When double perovskite Sr₂CaWO₆ [P2₁/c] is calculated with revTPSS, the volume is 13.9 Å^3/atom. Measurements on it find a volume of 13.84 Å³/atom (293 K, diffraction).

We ran DFT-LDA on pyrite-type NiS2 [Pa-3] and found that its enthalpy of formation is -0.43 eV atom⁻¹. As measured, it has a formation enthalpy of -131.4 kJ/mol (298 K).